rhombohedral Ba2La4O9Sr in R3 by MACE-MPA-0 (machine-learned potential) → shear modulus (Hill average) 28.82 GPa, Young's modulus (Hill average) 77.76 GPa, elastic constant C11 140.7 GPa, elastic constant C12 75.58 GPa, elastic constant C13 47.36 GPa, elastic constant C33 152.2 GPa
PdAuIn2 in P4/mmm, at 10 GPa by HSE06 → computed band gap 0.00 eV
K2SnHfTe2Se2 in P2/m by r²SCAN (remark: doubtful: the gap is so narrow that the bands may be inverted) → mean electron mass 0.64 electron masses
trigonal Au2Se in P-3m1 by HSE03 → computed band gap 0.00 eV
monoclinic AlGaS2Te in Cc by r²SCAN → mean electronic relative permittivity 5.481, long-wavelength refractive index (mean over directions) 2.341
geikielite (MgO3Ti) in R-3, (11-20) biaxial strain, ε_∥ = +3%, ε_⊥ = 0 by r²SCAN → lowest optical phonon at the zone centre (negative if imaginary) 200.3 cm⁻¹, mean electronic relative permittivity 4.356, long-wavelength refractive index (mean over directions) 2.087 [expt.: unstrained MgO3Ti (geikielite (hexagonal), R-3): refractive index 2.19 (mean index)]
NaGeO6I in P312, -2% biaxial strain in the (0001) plane by PBEsol → computed band gap 2.86 eV
two-layer pseudowollastonite (CaO3Si), uniaxially strained by +2.4% along [001], zero transverse strain by M06-SX → computed band gap 6.69 eV
rhombohedral Cd4HgSSe4 in R3m by r2SCAN+SOC → computed smallest direct gap 0.404 eV
monoclinic CsCu4RbS8V2 in Pm by PBEsol → transverse speed of sound in a polycrystal 1.763 km/s, elastic Debye temperature 207.0 K
orthorhombic As2SSe2 in Immm by MACE-MPA-0 (machine-learned potential) → volume 23.1 Å³ per atom
rhombohedral AgAu in R-3m by r²SCAN → bulk modulus 129 GPa
tetragonal GaRu2V in P4/mmm by HSE06 (remark: without LO-TO splitting) → top optical phonon 277 cm⁻¹
hexagonal CuLaNiSi in P6_3mc by HSE06 (remark: doubtful: it includes the strain energy of another functional's geometry) → energy of formation -0.53 eV per atom
tetragonal MgN4SnY2 in I-42m by HSE12s (remark: without LO-TO splitting) → top optical phonon 643 cm⁻¹
rhombohedral SSr in R3m by vdW-DF-cx → volume 27.0 Å³ per atom [expt.: SSr (Fm-3m): volume 27.26 Å³/atom (diffraction)]
trigonal RhTiZn in P-3m1 by PBEsol → density of states within about 0.2 eV of the Fermi level 0.556 states/eV per atom, shear modulus (Hill average) 46.76 GPa, Young's modulus (Hill average) 128.8 GPa, elastic constant C11 285.7 GPa, elastic constant C12 131.9 GPa, elastic constant C13 111.8 GPa
tetragonal ordered InAs0.8Sb0.2 in I-4 by PBEsol+D3(BJ) → volume 29.0 Å³ per atom
orthorhombic FeIr3 in Fmmm by HSE06 → net moment 0.97 μB per atom
tetragonal BaLa2Se5Zn in I4/mcm by PBEsol → volume 26.2 Å³ per atom
orthorhombic MgO3V in Cmcm by r²SCAN → volume 13.9 Å³ per atom [expt.: MgO3V (Cmmm): volume 13.88 Å³/atom (diffraction)]
A15 GeNb3, -0.75% axial strain in the [110] direction by PBEsol → density of states within about 0.2 eV of the Fermi level 1.319 states/eV per atom, energy relative to the unstrained cell -0.999 meV/atom, uniaxial stress, positive in tension -0.376 GPa
ZnTlAlSe3Te in P1 by r²SCAN (remark: doubtful) → mean electron mass 0.16 electron masses
rhombohedral AgScTe2 in R3m by B1WC → computed smallest direct gap 1.899 eV
tetragonal AlO2SY in P4mm by LAK → mean electron mass 0.53 electron masses
KCaI2Br in P1, +1% biaxial strain in the (001) plane by PBEsol → volume 41.1 Å³ per atom
cubic BN3Zr4 in Pm-3m by r²SCAN → bulk modulus 235 GPa
hexagonal Ni3Sn, +1.2% axial strain in the [1-100] direction by r²SCAN → lowest optical phonon at the zone centre (negative if imaginary) 99.90 cm⁻¹
monoclinic Ba3MoSe6 in C2/m by PET-OMAD-S (machine-learned potential) → volume 30.1 Å³ per atom
cubic BiK2Na in F-43m by HSE06 → energy of formation -0.42 eV per atom
hexagonal CaGeIn in P6_3/mmc by HSE06 → density of states within about 0.2 eV of the Fermi level 0.304 states/eV per atom
orthorhombic AgBaCaCu in Amm2 by PBEsol → lowest optical phonon at the zone centre (negative if imaginary) 77.13 cm⁻¹, electron-phonon coupling constant λ 0.310, electrons' mean free path at 300 K 7.497 nm